| Formula | Space group | Case | observed | Theory | Remark | Result |
|---|---|---|---|---|---|---|
| rhombohedral CaZrN2 | R-3m | - | - | r²SCANh | - | calculated band-gap energy 1.4 eV |
| LaWN3 | R3c | - | smallest direct gap = 2.2 eV (powder), band gap = 1.2 eV (powder) | HSE06 | - | calculated E_g (direct) 2.27 eV; calculated electronic band gap E_g with SOC included 1.94 eV |
| orthorhombic BaZn2As2(0 0 1) surface | - | - | - | r²SCAN | on (001), O next to Ba, H to As and Ba | energy barrier for H2O dissociation from the molecularly adsorbed state (r²SCAN) 0.20 eV; r2SCAN transition-state energy for H2O dissociation -0.62 eV |
| orthorhombic Nb4GaC2 | Cmcm | - | - | r²SCAN | - | net magnetic moment μ 0.0 μ_B/atom |
| WMo7(P2O7)8 | P-1 | - | - | r²SCAN+U | - | bulk modulus B 60 GPa |
| cubic Mo3Rh | Pm-3n | no spin | - | r²SCAN | - | heat of formation 0.0 eV/atom |
| tetragonal YCu9Sn2(1 1 0) surface | P4/mbm | - | - | r²SCAN | - | surface formation energy 1.4 J m-2 |
| orthorhombic Lu7Bi8ZrO32 | I222 | - | - | B3LYP | - | calculated band-gap energy 0.0 eV |